DFT-HSE06 gives tetragonal ScSnTe [P4/nmm, no. 129] (under 2 GPa) a calculated energy band gap of 0.00 eV. PET-MAD-S 1.6 (machine-learned potential) gives FeSi-type RuSi [P213] (+1% uniaxial strain along [110], other dimensions held) a lowest optical-branch frequency at the BZ center (negative for an imaginary mode) of 137.4 cm-1. DFT-r2SCAN predicts that Rb2Au2SeS3 [Amm2] has a static dielectric constant of 8.5. DFT-r2SCAN predicts that tetragonal Rb2SnSrTe4 [I-42m, no. 121] has an effective mass of electrons of 0.43 m0. optPBE-vdW predicts that orthorhombic magnesium wolframate [Cmcm, no. 63] has a reciprocal of the direction-averaged inverse hole effective mass of 1.525 m0, a modulus of rigidity (Hill average) of 41.65 GPa, a VRH Young's modulus of 101.9 GPa, a Poisson's ratio (Voigt–Reuss–Hill average) of 0.224 and a polycrystalline longitudinal sound velocity of 4.601 km s⁻¹. DFT-HSE06 gives tetragonal As4GaIn4Sb [I-4m2, no. 119] ((001) biaxial strain, ε = -0.75%) a calculated energy band gap of 0.23 eV. GW (G₀W₀@r²SCAN) predicts that tetragonal GaIn2P3 [I-4m2, no. 119] (under 2 GPa) has a calculated energy band gap of 1.83 eV. DFT-r2SCAN gives tetragonal Be2SeTe [I-42d, no. 122] (+2.25% equibiaxial strain in (100), other strain components zero) (remark: without LO-TO splitting) a highest phonon wavenumber at q = 0 (without LO–TO splitting) of 544 cm-1. PET-OMat-S (machine-learned potential) gives β-MoB [Cmcm] a lowest optical-branch frequency at the BZ center (negative for an imaginary mode) of 206.1 cm-1. LDA+U gives ilmenite-type zinc metatitanate a calculated smallest valence-to-conduction band gap at the same k-point of 3.302 eV. Measurements on it find a band gap of 3.1 eV. DFT-PBEsol predicts that monoclinic Au2Cu2O4PbSn [C2, no. 5] has a modulus of rigidity (Hill average) of 17.51 GPa, a VRH Young's modulus of 48.40 GPa, a Poisson's ratio (Voigt–Reuss–Hill average) of 0.382, a polycrystalline longitudinal sound velocity of 3.054 km s⁻¹ and a vt (polycrystal) of 1.335 km s⁻¹. PET-OMat-S+D3(BJ) (machine-learned potential) gives orthorhombic barium triselenide [Cmcm, no. 63] a lowest optical-branch frequency at the BZ center (negative for an imaginary mode) of 39.97 cm-1, an average κL at room temperature of 0.627 W/m·K and an average κL at room temperature (isotopically pure) of 0.627 W/m·K. As measured, BaSe3 (P-421m) has a thermal conductivity of 1.07 W/(m K) (polycrystal, 295 K, total thermal conductivity of a semiconductor). DFT-r2SCAN predicts that tetragonal CMn2 [I4/mcm, no. 140] (remark: without LO-TO splitting) has a highest phonon wavenumber at q = 0 (without LO–TO splitting) of 406 cm-1. WC gives orthorhombic CuS3SnY [Ama2, no. 40] (remark: doubtful: it includes the strain energy of another functional's geometry) a formation enthalpy of -1.12 eV/atom. DFT-HSE06 predicts that CaLuZn [I4mm] has a cell volume per atom of 27.7 Å^3/atom. DFT (LDA) gives bcc elemental barium ((001) biaxial strain, ε = -3%) a calculated energy band gap of 0.00 eV. In the lab, unstrained Ba (bcc, Im-3m) shows a band gap of 0 eV (a metal, no gap). AM05 gives Y3PdZn2 [P4/mmm] a cell volume per atom of 21.5 Å^3/atom. DFT-PBEsol predicts that A15 Mo3Ga [Pm-3n] has a calculated energy band gap of 0.00 eV. Measurements on it find a band gap of 0 eV (a metal, no gap). MS2 predicts that orthorhombic BiIn2O6Sb [Pmn21, no. 31] (+1% [001] uniaxial strain) has a calculated energy band gap of 2.13 eV. DFT-PBEsol gives tetragonal KORb [P42/mmc, no. 131] an effective mass of electrons of 0.36 m0. DFT-PBEsol gives trigonal AlGeO3 [P-31m, no. 162] a reciprocal of the direction-averaged inverse hole effective mass of 0.644 m0, a modulus of rigidity (Hill average) of 70.96 GPa, a VRH Young's modulus of 181.3 GPa, a stiffness matrix element C11 of 310.3 GPa and a stiffness matrix element C12 of 86.85 GPa. LAK gives tetragonal IrTa2Ti [P42/mmc, no. 131] a cell volume per atom of 17.1 Å^3/atom. DSH gives monoclinic AlB2GaN4 [Pm, no. 6] ((010) biaxial strain, ε = -1.5%) a calculated energy band gap of 6.09 eV. DFT-r2SCAN gives triclinic Bi2Cs2O5 [P1, no. 1] (uniaxial strain ∥ [100]: -2.25%, transverse dimensions constant) (remark: doubtful: this method may have relaxed the cell to another structure than the given one) a static dielectric constant of 9.9.